Calculated properties

Formula	Symmetry	Case	Functional	Remark	Result	experimental value
In2Al5N7	I-4m2	on the lattice of In2Ga5N7	PBEsol	-	computed smallest direct gap 1.434 eV	-
Cr<sub>4</sub>OSe<sub>3</sub>Cl<sub>4</sub>	No. 25	using the Cr<sub>4</sub>OS<sub>3</sub>Cl<sub>4</sub> cell parameters	rev-vdW-DF2	-	density of states within about 0.4 eV of the Fermi level 0.240 states/eV per atom; spin polarisation near the Fermi level 82.37 %; largest spin moment on one atom 3.051 μB	-
fluorite-type nickel disilicide	-	[001] axis strained uniaxially by -2%	r2SCAN	-	density of states within about 0.2 eV of the Fermi level 0.269 states/eV per atom; mean Fermi velocity 6.603 10⁵ m/s; energy relative to the unstrained cell 1.558 meV/atom; uniaxial stress, positive in tension -2.040 GPa	-
PZT 50/50	No. 38	-	PBE	doubtful	mean electron effective mass 0.32 m_e	-
Zr4CN3	Cmmm	-	PBE	-	longest distance from N to its first shell of neighbours 2.331 Å	-
cubic potassium hexabromostannate	-	-	r2SCAN	doubtful: it includes the strain energy of another functional's geometry	energy relative to the P4/mnc structure 9.18 meV/atom	-
zinc-blende InSb	F-43m	-1.5% biaxial strain in the (001) plane	PBEsol	-	volume 34 Å³/atom	unstrained InSb (F-43m): volume = 33.85 Å³/atom (diffraction)
LaPb<sub>3</sub>	No. 221	-	PBEsol	-	volume 29 Å³/atom	volume = 29.52 Å³/atom (diffraction)
hafnium disulfide	-	freestanding sheet, biaxial strain ε<sub>∥</sub> = -1.5%	HSE06@PBE	-	electron affinity 4.8 eV	-
Mo<sub>2</sub>Co<sub>2</sub>Ni	No. 139	+2.25% (110) biaxial strain	PBEsol	-	net magnetic moment 0.6 μB/atom	-
distrontium cuprate	No. 71	[010] axis strained uniaxially by +0.75%	PBEsol+U	-	density of states within about 0.2 eV of the Fermi level 0.120 states/eV per atom	-
HfPtS<sub>4</sub>	No. 10	-	r2SCAN+rVV10	without LO-TO splitting	highest zone-center phonon frequency 352 cm-1	-
BiMnO<sub>2</sub>F<sub>2</sub>	No. 15	-	PBE+U	-	net magnetic moment 0.7 μB/atom	-
In<sub>5</sub>P<sub>2</sub>As<sub>2</sub>Sb	No. 119	-	PET-OMAD-S+D3(BJ) (machine-learned potential)	-	lowest optical phonon at the zone centre (negative if imaginary) 34.83 cm⁻¹	-
TaGa<sub>2</sub>	No. 191	-	PBE	-	density 10.82 g/cm³; mean distance to the nearest neighbour 2.665 Å; lattice constant a 4.546 Å; lattice constant c 2.746 Å; mean distance from the Ga site to its 3 nearest neighbours 2.625 Å	-
GeSb2SeTe3	-	sheet	HSE06	doubtful	ionization energy 5.0 eV	-
Zr<sub>2</sub>Pt<sub>3</sub>Se<sub>10</sub>	No. 164	-	r2SCAN	-	computed band gap 0.0 eV	-
TiW	No. 65	[001] axis strained uniaxially by +1.2%	EAM (force field)	without LO-TO splitting	highest zone-center phonon frequency 274 cm-1	-
monoclinic sodium carbonate	-	(010) biaxial strain, ε<sub>∥</sub> = +3%, ε<sub>⊥</sub> = 0	PBE	doubtful	hole mass (harmonic mean over directions) 3.116 m_e	-
Li<sub>5</sub>NCl<sub>2</sub>	No. 166	P = 6 GPa	PET-MAD-S 1.6+D3(BJ) (machine-learned potential)	without LO-TO splitting	highest zone-center phonon frequency 787 cm-1	-
ordered Hf<sub>0.75</sub>Zr<sub>0.25</sub>N	No. 65	-	PBEsol	-	density 12.32 g/cm³; mean distance to the nearest neighbour 2.244 Å; lattice constant a 6.385 Å; lattice constant b 9.032 Å; lattice constant c 3.192 Å; mean distance from the Zr site to its 6 nearest neighbours 2.284 Å	-
Ba<sub>2</sub>TiVO<sub>6</sub>	No. 15	-	r2SCAN	-	computed gap between filled and empty bands at the mesh's k-points, which can be wider than the band gap (0 if under 0.1 eV) 0.57 eV	-
SnS2	Fd-3m	-0.5% biaxial strain in the (001) plane	SCAN	-	computed smallest direct gap 1.478 eV	unstrained SnS2 (CdI2 type, P-3m1): smallest direct gap = 2.88 eV (single crystal, forbidden direct transitions, optical absorption)
ordered GaSb<sub>0.5</sub>As<sub>1.5</sub>	No. 44	-	PET-MAD-S 1.6 (machine-learned potential)	without LO-TO splitting	highest zone-center phonon frequency 258 cm-1	-